Calculated properties

TiAgZnIn [P4mm]; LDA; density of states within about 0.2 eV of the Fermi level: 0.579 states/eV per atom; mean Fermi velocity: 3.819 10⁵ m/s
K2PdPt2Te4 [Fmmm]; GGA-PBEsol (remark: doubtful: the gap is so narrow that the bands may be inverted); mean electron mass: 0.37 electron masses
WAl [P4/nmm]; r²SCAN; resistivity times mean free path, ρλ (in the basal plane): 11.07 10⁻¹⁶ Ω m²; resistivity times mean free path, ρλ (along c): 30.52 10⁻¹⁶ Ω m²
WNb [P21/m]; r2SCAN+SOC; volume: 17 Å³ per atom
PdSe2Br2Cl4 [P-1], at 4 gigapascals; PET-OMAD-S+D3(BJ) (machine-learned potential); lowest optical phonon at the zone centre (negative if imaginary): 56.39 cm⁻¹
InGa6P5As2 [R3m], -1.5% uniaxial deformation along [11-20]; HSE06; lowest optical phonon at the zone centre (negative if imaginary): 37.00 cm⁻¹
LiCu3TiTe4 [P-43m], +1.5% biaxial strain parallel to (111); HSEsol+SOC; calculated band gap: 1.6 eV [lab value: unstrained LiCu3TiTe4 (P-43m): band gap = 1.34 eV (powder, diffuse reflectance)]
NbNi2Si2 [I4/mmm]; PET-OMat-S (machine-learned potential) (remark: without LO-TO splitting); top optical phonon: 535 cm⁻¹
Ba2GaAl [R3m]; LDA (VWN); density of states within about 0.2 eV of the Fermi level: 0.745 states/eV per atom
BeCdSe2 [Pmc2_1]; HSE06; mean electron mass: 0.17 electron masses
MgYNO [P4/mmm]; LDA; elastic constant C33: 387.3 GPa; elastic constant C44: 124.6 GPa; Poisson's ratio (Hill average): 0.208; longitudinal speed of sound in a polycrystal: 8.232 km/s; transverse speed of sound in a polycrystal: 5.001 km/s; elastic Debye temperature: 715.8 K
Ca2RhNiZn [Imm2], at 9 GPa; HSE06; density of states within about 0.2 eV of the Fermi level: 0.297 states/eV per atom